{"formula": "ilmenite-type MnGeO3", "sg": "R-3", "case": "at 15 GPa", "xc": "DFT (r2SCAN)", "relative volume change [%]": -6.708}
{"formula": "Cs2SnI6", "sg": "Fm-3m, No. 225", "case": "-3% biaxial strain in the (001) plane", "xc": "DFT (PBEsol)", "remark": "without LO-TO splitting", "highest phonon wavenumber at q = 0 (without LO–TO splitting) [cm-1]": 163}
{"formula": "CsIn4Se3", "sg": "P4/mmm", "xc": "RPBE", "total DOS at the Fermi energy [states/eV per atom]": 0.378}
{"formula": "gamma-GaSe", "sg": "R3m, No. 160", "case": "+0.75% biaxial strain in the (0001) plane", "observed": "unstrained GaSe (γ, R3m): highest zone-centre phonon 307.4 cm⁻¹ (single crystal, 298 K, A1 mode, Raman scattering)", "xc": "PBE+D3(BJ)", "remark": "without LO-TO splitting", "highest phonon wavenumber at q = 0 (without LO–TO splitting) [cm-1]": 306}
{"formula": "Hf2ZrNbO8", "sg": "P-4m2, No. 115", "xc": "DFT (PBE)", "enthalpy of formation [eV atom⁻¹]": -3.20}
{"formula": "GeSe", "sg": "P63mc, No. 186", "observed": "GeSe (Pnma): formation enthalpy -50.3 kJ/mol, or -0.26066 eV/atom (298.15 K)", "xc": "DFT (LDA)", "enthalpy of formation [eV atom⁻¹]": -0.06}
{"formula": "L10 FePt", "sg": "P4/mmm", "case": "+1.5% biaxial strain in the (001) plane, other dimensions held", "observed": "unstrained FePt (P4/mmm): net moment 1.7 μB/atom", "xc": "SCAN", "net magnetic moment μ [μB per atom]": 1.79}
{"formula": "TiNbAlC", "sg": "P-6m2, No. 187", "case": "+1.6% biaxial strain in the (0001) plane", "xc": "DFT (PBEsol)", "mean atomic volume [Å^3/atom]": 14.2}
{"formula": "CdPb4Se5", "sg": "I-4m2, No. 119", "xc": "PET-OMAD-S (machine-learned potential)", "mean atomic volume [Å^3/atom]": 36.2}
{"formula": "Nb2O5", "sg": "Pbam, No. 55", "xc": "DFT (LDA)", "directionally averaged hole effective mass (harmonic mean) [mₑ]": 3.992}
{"formula": "rock-salt SrSe", "observed": "optical gap 3.73 eV (NaCl type, 300 K, absorption edge)", "xc": "DFT (PBE)", "calculated electronic band gap [eV]": 2.28}
{"formula": "RuCu2Al3", "sg": "Fmm2", "xc": "DFT (PBE)", "remark": "doubtful: it includes the strain energy of another functional's geometry", "enthalpy of formation [eV atom⁻¹]": -0.17}
{"formula": "SrPbZr2O6", "sg": "Pmm2, No. 25", "case": "on the lattice of SrPbTi2O6", "xc": "DFT (PBE)", "directionally averaged hole effective mass (harmonic mean) [mₑ]": 2.012}
{"formula": "BaTe3", "sg": "P-421m", "xc": "DFT (PBEsol)", "mean atomic volume [Å^3/atom]": 33.3}
{"formula": "SnC3", "sg": "P-4m2, No. 115", "xc": "DFT (PBE)", "calculated electronic band gap [eV]": 0.24}
{"formula": "Th3Pb2", "sg": "P4/mbm, No. 127", "xc": "DFT (PBEsol)", "remark": "without LO-TO splitting", "highest phonon wavenumber at q = 0 (without LO–TO splitting) [cm-1]": 142}
{"formula": "C15 CaAl2", "case": "at 0.5 GPa", "observed": "CaAl2 (Fd-3m) at ambient pressure: melting point 1353 K", "xc": "DFT (PBEsol)", "DOS within ~0.2 eV of EF [states/eV per atom]": 0.470, "melting temperature [K]": 1478}
{"formula": "ordered Cd0.75Zn0.25F2", "sg": "Cmmm, No. 65", "xc": "DFT (PBEsol)", "conduction-band effective mass [mₑ]": 0.42}
{"formula": "PtCo3SnS2", "sg": "R-3m, No. 166", "xc": "PET-OMat-S (machine-learned potential)", "K0 [GPa]": 100}
{"formula": "ordered Ge0.25Si0.75O2", "sg": "P3m1, No. 156", "xc": "MACE-MPA-0+D3(BJ) (machine-learned potential)", "mean atomic volume [Å^3/atom]": 18.1}
{"formula": "LiLaBi2", "sg": "P4/nmm, No. 129", "xc": "PW91", "remark": "doubtful", "DOS within ~0.2 eV of EF [states/eV per atom]": 0.264}
{"formula": "Ti3VO8", "sg": "C2/m, No. 12", "xc": "PW91", "maximum site-projected spin moment [μ_B]": 0.764}
{"formula": "BiTaSe4", "sg": "Cm, No. 8", "xc": "optB88-vdW", "calculated electronic band gap [eV]": 0.00}
{"formula": "PbF2", "sg": "P41212, No. 92", "observed": "PbF2 (Fm-3m): volume 17.38 Å³/atom (diffraction)", "xc": "DFT (PBEsol)", "mean atomic volume [Å^3/atom]": 17.7}
{"formula": "ordered InP0.25As0.75", "sg": "Cm, No. 8", "xc": "rSCAN", "remark": "doubtful: the gap is so narrow that the bands may be inverted", "conduction-band effective mass [mₑ]": 0.02}
{"formula": "In3GaSe3S", "case": "sheet, -1.5% biaxial strain in its plane", "xc": "DFT (PBEsol)", "electron affinity χ [eV]": 4.20}
{"formula": "MoGe2", "sg": "Pnma", "observed": "volume 15.65 Å³/atom (diffraction)", "xc": "PET-OMAD-S (machine-learned potential)", "mean atomic volume [Å^3/atom]": 15.4}
{"formula": "wurtzite ZnSe", "sg": "P63mc", "observed": "ZnSe (F-43m): shear modulus 29.1 GPa, Young's modulus 70.3 GPa (polycrystal, CVD)", "xc": "DFT (PBE)", "Voigt–Reuss–Hill shear modulus [GPa]": 26.67, "E_VRH [GPa]": 69.20, "elastic stiffness constant C11 [GPa]": 94.57, "elastic stiffness constant C12 [GPa]": 42.33, "elastic stiffness constant C13 [GPa]": 31.29}
{"formula": "ordered LiCa0.5Sr0.5H3", "sg": "P4/mmm, No. 123", "xc": "PET-OMat-S (machine-learned potential)", "elastic stiffness constant C44 [GPa]": 47.47}
{"formula": "GeSi2O6", "sg": "C2", "case": "+1.5% biaxial strain in the (100) plane", "xc": "DFT (PBE)", "strain energy per atom [meV per atom]": 1.452, "avg. in-plane stress (+ = tension) [GPa]": 1.330}
{"formula": "layered hexagonal AlN", "sg": "P63/mmc", "observed": "AlN (P63mc): electronic permittivity 4.6; AlN (wurtzite, P63mc): refractive index 2.25 (at 400 nm)", "xc": "DFT (PBE)", "average high-frequency dielectric constant": 4.664, "mean long-wavelength refractive index": 2.160, "birefringence (ne − no)": 0.113}
{"formula": "VSnSe4", "sg": "P-3m1, No. 164", "case": "-3.6% biaxial strain in the (0001) plane, other dimensions held", "xc": "PBE+D3(BJ)", "net magnetic moment μ [μB per atom]": 0.17}